[BLYP+U] wurtzite ZnS (P63mc): compression modulus = 60 GPa [measured: bulk modulus = 76.4 GPa (single crystal)]
[EAM (force field)] CoCuAuNi2 (P4mm, no. 99), 1 + 1 superlattice: compression modulus = 137 GPa
[PET-MAD-S 1.6 (machine-learned potential)] LaYIr2As2 (Imm2), 1 + 1 superlattice: compression modulus = 126 GPa
[SevenNet-l3i5 (machine-learned potential)] La2NiPtGe4 (C2/m), 2 + 2 superlattice: compression modulus = 87 GPa
[rVV10] NbS2H (R3m, no. 160): compression modulus = 58 GPa
[PET-OMat-S (machine-learned potential)] ordered Mg2.5Cd2.5Y (Pmma, no. 51), 2 + 2 superlattice: compression modulus = 42 GPa
[CHGNet 0.3.0 (machine-learned potential)] zinc-blende HgSe (F-43m): compression modulus = 45 GPa [measured: bulk modulus = 50 GPa]
[SevenNet-l3i5 (machine-learned potential)] Pt2InGaSi2 (P21/m, no. 11), 2 + 2 superlattice: compression modulus = 101 GPa